DFT results

Within r2SCAN, the (11-21) surface of CaPt3Al2 (P6/mmm) is found to have a surface energy γ of 1.51 J m⁻².

Within r2SCAN, the Fe-Ni compound Fe5Ni2 (#166) is found to have a largest site-resolved magnetic moment of 3.00 Bohr magnetons, a magnetic polarization J of 2.29 T, an unsigned degree of spin polarisation at E_F of 64.4 % and an E(lowest non-FM order) − E(FM) of 119 meV per magnetic atom.

SmCrTeO6 (#163) was studied in HSE06 (remark: 4f moments left out), where its magnetic moment per atom equals 0.00 μB per atom.

The (151) face of Mn-Pd compound Mn2Pd3 (#63) was studied in r2SCAN, where its work function Φ equals 4.61 eV.

Mg3VO4 (magnesium vanadium oxide) (#13) was studied in spin-polarised G0W0@HSE06, where its HSE06+G0W0 offset of the lowest empty d level above the conduction band minimum equals 1.72 eV.

Within r2SCAN, Na4Sr2SiP4 (#9) is found to have an average volume per atom of 24.6 Å3/atom.

rocksaline MgMoN2 was studied in r2SCANh, where its average volume per atom equals 9.6 Å3/atom. As measured, it has a volume of 9.68 Å³/atom (298 K, diffraction).

Within the RPA on a second structure type (on r2SCAN's orbitals), half-Heusler ZrPtSn is found to have a RPA relative energy of the ZrBeSi-type structure of 248 meV per atom and an absolute RPA energy difference relative to the ZrBeSi-type structure of 248 meV per atom.

aluminium nitride (#216) was studied in HSE06, where its calculated bandgap equals 4.55 eV. When it is measured, the band gap is 5.34 eV (zincblende).

The (001) face of epsilon-Ag3Sn was studied in r2SCAN, where its surface energy γ equals 0.68 J m⁻².

The (101) face of Co-Ga-Sn compound Co3Ga2Sn2 (#71) was studied in r2SCAN, where its work function Φ equals 4.58 eV.

Within r2SCAN+rVV10, Ge3Te4 (R-3m) is found to have a calculated density of 6.34 g/cc, an E_hull (compound itself excluded from the hull) of 29 meV per atom, a cohesive energy (E_coh) of 3.20 eV per atom and a density of states at the Fermi energy of 0.61 per eV per atom.

Pd2MnIn (Fm-3m) was studied in r2SCAN, where its calculated density equals 9.80 g/cc, its E_hull (compound itself excluded from the hull) equals -4 meV per atom, its cohesive energy (E_coh) equals 4.02 eV per atom and its density of states at the Fermi energy equals 0.41 per eV per atom.

The (10-11) face of Fe-Co compound FeCo6 (#148) was studied in r2SCAN, where its surface energy γ equals 2.71 J m⁻².

Within r2SCAN, the Ti-Zn-Ga compound Ti5ZnGa3 (#193) is found to have a calculated density of 6.01 g/cc, an E_hull (compound itself excluded from the hull) of 15 meV per atom, a cohesive energy (E_coh) of 4.17 eV per atom and a density of states at the Fermi energy of 0.66 per eV per atom.

Within r2SCAN, Zr2Co2Zn (P4/mbm) is found to have an average volume per atom of 16.2 Å3/atom.

Within an optimally tuned hybrid with spin-orbit coupling, Ta2O5 (C2) is found to have a calculated bandgap of 4.20 eV. In experiments on Ta2O5 (phase not stated), the band gap is 4.0 eV.

the Nb-Ru compound NbRu2 (#194) was studied in r2SCAN, where its bulk modulus B equals 264 GPa.

The (110) surface of RhPt3 (I4/mmm) was studied in r2SCAN, where its surface energy γ equals 2.10 J m⁻².

CaCu3Sn4O12 (Im-3) was studied in r2SCAN+U, where its shear modulus of elasticity equals 97 GPa and its E equals 250 GPa.

Within HSE06, CdAl4P4Se (#82) is found to have a calculated bandgap of 2.58 eV.

K2MnGe3O8 (#160) was studied in HSE06, where its calculated E_g^dir equals 1.86 eV, its calculated density equals 4.09 g/cc and its E_hull (compound itself excluded from the hull) equals 119 meV per atom.

Within r2SCAN, the Zr-Ti-Ga compound Zr3Ti2Ga3 (#193) is found to have a formation energy per atom of -0.59 eV per atom.

LiHoPd6O8 (lithium holmium palladium oxide) (#200) was studied in r2SCAN+rVV10, where its average volume per atom equals 11.7 Å3/atom.